DFT results

Compound  Space group  System  measured  Functional  Remark  Result
KSnO3  P4mm  -  -  LDA  -  computed energy gap 0.00 eV
NbTe4W  P-6m2, #187  -  -  LDA  doubtful: it includes the strain energy of another functional's geometry  formation energy -0.22 eV atom⁻¹
BSb  Fmm2, #42  -  -  rev-vdW-DF2  -  volume per atom 23.2 Å3/atom
ordered Hf0.5Zr1.5Au3In3  I-42m, #121  -  -  r²SCAN  -  mean density of states in a window of roughly ±0.4 eV centred on E_F 0.590 states/eV per atom
Cu3Ti-type Cu3Sn  -  -  -  LDA  -  mean density of states in a window of roughly ±0.2 eV centred on E_F 0.252 states/eV per atom
NaCl-type GaN  -  under uniaxial strain of -0.8% in the [111] direction  unstrained GaN (P63mc): band gap = 3.4 eV (bulk)  HSE06@PBE  -  computed direct band gap 3.436 eV
rocksalt HfN  Fm-3m, #225  +2.4% equibiaxial strain in (001)  unstrained HfN (Fm-3m): volume = 11.53 Å³/atom (diffraction)  optB88-vdW  -  volume per atom 12.0 Å3/atom
Se  Pm-3m, #221  -  Se (P21/c): volume = 29.81 Å³/atom (299 K, diffraction)  PET-MAD-S 1.6 (machine-learned potential)  -  volume per atom 22.3 Å3/atom
CSiSnTi  Pmn21, #31  -  -  GGA-PBEsol  -  computed energy gap 0.00 eV
S2SeZn3  P3m1, #156  +1.5% equibiaxial strain in (0001)  -  GGA-PBEsol  -  computed energy gap 1.39 eV
CoFe3Ni8  P2/m, #10  -1.5% equibiaxial strain in (010)  -  MACE-MPA-0 (machine-learned potential)  -  energy relative to the unstrained structure 4.730 meV per atom; direction-averaged in-plane stress σ_ip (positive for tension) -4.688 GPa
Pb6S3SeTe2  C2/m, #12  +1% biaxial (100) strain at constant perpendicular cell length  -  GGA-PBE  -  energy relative to the unstrained structure 2.007 meV per atom; direction-averaged in-plane stress σ_ip (positive for tension) 1.040 GPa